{"compound": "Cu2Zn3SiS6", "space_group": "Cm", "method": "HSE06", "theoretical minimum vertical gap between the valence and conduction bands [eV]": 2.63, "ρ_calc [g/cc]": 3.97}
{"compound": "La3ThO6I", "space_group": "Cmcm", "method": "HSE06", "theoretical minimum vertical gap between the valence and conduction bands [eV]": 3.89}
{"compound": "Hg2Cd3TeS4", "space_group": "I-4m2", "method": "HSE06", "theoretical minimum vertical gap between the valence and conduction bands [eV]": 0.67, "theoretical Eg^SOC [eV]": 0.49}
{"compound": "As2S9", "space_group": "C2221", "method": "HSE06", "theoretical minimum vertical gap between the valence and conduction bands [eV]": 2.82}
{"compound": "LiTl2ZnAlS4", "space_group": "C222", "method": "HSE06", "theoretical minimum vertical gap between the valence and conduction bands [eV]": 2.60, "theoretical Eg^SOC [eV]": 2.16}
{"compound": "indium mononitride (InN)", "space_group": "Pm-3n", "method": "HSE06", "theoretical minimum vertical gap between the valence and conduction bands [eV]": 0.97, "experiment": "InN (P63mc): band gap 0.7 eV (photoluminescence)"}
{"compound": "Mg3CrN4", "space_group": "I-42m", "method": "HSE06", "theoretical minimum vertical gap between the valence and conduction bands [eV]": 3.21}
{"compound": "celestine (SrSO4)", "space_group": "Pnma", "method": "HSE06", "theoretical minimum vertical gap between the valence and conduction bands [eV]": 8.12, "ρ_calc [g/cc]": 3.90, "decomposition energy (negative if stable) [meV/atom]": 14, "experiment": "density 3.96 g/cm³ (celestine)"}
{"compound": "LiCuO2", "space_group": "P21/m", "method": "r2SCAN+U+rVV10", "theoretical minimum vertical gap between the valence and conduction bands [eV]": 0.98}
{"compound": "BaBeGeO4", "space_group": "Pna21", "method": "HSE06", "theoretical minimum vertical gap between the valence and conduction bands [eV]": 5.66}
{"compound": "Li2Zn3S4", "space_group": "P-42m", "method": "HSE06", "theoretical minimum vertical gap between the valence and conduction bands [eV]": 3.54}
{"compound": "NaInTe2", "space_group": "I-42d", "method": "HSE06+D3", "theoretical minimum vertical gap between the valence and conduction bands [eV]": 2.17, "ρ_calc [g/cc]": 4.69}
{"compound": "RbKCuVSe4", "space_group": "F222", "method": "HSE06", "theoretical minimum vertical gap between the valence and conduction bands [eV]": 2.14}
{"compound": "Co2TcO4(OH)3", "space_group": "R-3", "method": "r2SCAN+U+rVV10", "theoretical minimum vertical gap between the valence and conduction bands [eV]": 1.77}
{"compound": "CsAg5Te3", "space_group": "P42/mnm", "method": "HSE06", "theoretical minimum vertical gap between the valence and conduction bands [eV]": 0.73, "theoretical Eg^SOC [eV]": 0.57, "ρ_calc [g/cc]": 6.81, "decomposition energy (negative if stable) [meV/atom]": -10}
{"compound": "TlFe(BO3)2", "space_group": "R-3", "method": "HSE06", "theoretical minimum vertical gap between the valence and conduction bands [eV]": 3.49, "ρ_calc [g/cc]": 6.19, "decomposition energy (negative if stable) [meV/atom]": 6}
{"compound": "Ba2VI6", "space_group": "P21/c", "method": "r2SCAN+U+rVV10", "theoretical minimum vertical gap between the valence and conduction bands [eV]": 2.87}
{"compound": "NaBC", "space_group": "P-6m2", "method": "HSE06", "theoretical minimum vertical gap between the valence and conduction bands [eV]": 1.80}
{"compound": "CsLiAl4Sb2Te4", "space_group": "C2", "method": "HSE06", "theoretical minimum vertical gap between the valence and conduction bands [eV]": 1.90, "theoretical Eg^SOC [eV]": 1.75}
{"compound": "Li2Be7Nb2O11", "space_group": "P3m1", "method": "HSE06", "theoretical minimum vertical gap between the valence and conduction bands [eV]": 2.90, "theoretical Eg^SOC [eV]": 2.65}
{"compound": "Sn2Ta2O7", "space_group": "Fd-3m", "method": "HSE06", "theoretical minimum vertical gap between the valence and conduction bands [eV]": 2.46}
{"compound": "Sr2GaCrO6", "space_group": "Fm-3m", "method": "r2SCAN+U", "theoretical minimum vertical gap between the valence and conduction bands [eV]": 0.48}
{"compound": "trivanadium tetrasulfide (V3S4)", "space_group": "P63/m", "method": "HSE06", "theoretical minimum vertical gap between the valence and conduction bands [eV]": 1.15}
{"compound": "CuAu-ordered AISe", "space_group": "P-4m2", "method": "HSE06", "theoretical minimum vertical gap between the valence and conduction bands [eV]": 0.73, "theoretical Eg^SOC [eV]": 0.64, "experiment": "AgInSe2 (chalcopyrite, I-42d): band gap 1.2 eV (direct), band gap 1.24 eV (direct)"}
{"compound": "InSnI3", "space_group": "Pnma", "method": "HSE06", "theoretical minimum vertical gap between the valence and conduction bands [eV]": 2.38, "theoretical Eg^SOC [eV]": 2.20}
{"compound": "NH4C4H4(CH2O2N)", "space_group": "P-1", "method": "HSE06", "theoretical minimum vertical gap between the valence and conduction bands [eV]": 4.68}
{"compound": "LiCuMg10Zn16Te27", "space_group": "R3m", "method": "r²SCAN", "theoretical minimum vertical gap between the valence and conduction bands [eV]": 1.75}
{"compound": "WSi2N4", "space_group": "P63/mmc", "method": "r²SCAN", "theoretical minimum vertical gap between the valence and conduction bands [eV]": 2.56}
{"compound": "RbZn2VMoO8", "space_group": "R3", "method": "HSE06", "theoretical minimum vertical gap between the valence and conduction bands [eV]": 4.80}
{"compound": "Ac3GeTe2I", "space_group": "I4122", "method": "HSE06", "theoretical minimum vertical gap between the valence and conduction bands [eV]": 0.81}
{"compound": "Ca7H12Cl2", "space_group": "P-6", "method": "HSE06", "theoretical minimum vertical gap between the valence and conduction bands [eV]": 5.01}
{"compound": "Na4HgTe2", "space_group": "P4/mmm", "method": "r2SCAN+rVV10", "theoretical minimum vertical gap between the valence and conduction bands [eV]": 1.26}